Simulation summary

r2SCANh predicts that Cd₂HgMgTe₄ in I4̄2m has a ΔEf of -0.64 eV/atom.
r2SCAN predicts that CuO₃Ta in C2/m has a crystallographic density Dx of 7.07 g/cm3, an energy above the convex hull of competing phases of 42 meV/atom and an E_coh per atom of 6.35 eV/atom.
r2SCAN predicts that perovskite dysprosium orthochromite (remark: 4f moments left out) has a maximum atomic magnetic moment μ_max of 2.33 Bohr magnetons, a saturation magnetisation μ_0M_s of 0.00 T and an energy change from FM to the most stable non-FM ordering of -34 meV per magnetic atom. In experiments on it, the ordered moment is 9.6 μB (orthorhombic perovskite, for Dy, neutron diffraction).
r2SCAN+rVV10 gives Sn₂O(CN₂) (tin(II) oxide carbodiimide) in Pccn a net magnetic moment μ of 0.00 μB per atom.
LDA gives LaNi₄Si in Cmmm a ΔEf of -0.57 eV/atom.
r2SCAN+U+rVV10 gives Sr₂CuO₃ (distrontium copper trioxide) in Immm a cell volume per atom of 14.3 Å3/atom. Experimentally, Sr2CuO3 (Immm) has a volume of 14.54 Å³/atom (diffraction).
r2SCAN+rVV10 predicts that RuSiTa in Ima2 has a calculated electronic band gap of 0.00 eV. When RuSiTa (Ima2) is measured, the band gap is 0 eV (a metal, no gap).
G0W0 from r2SCAN predicts that Mg₃Te₄Zn in P4̄3m has a calculated direct–fundamental quasiparticle gap difference (G₀W₀, electron–hole interaction neglected) of 0.00 eV.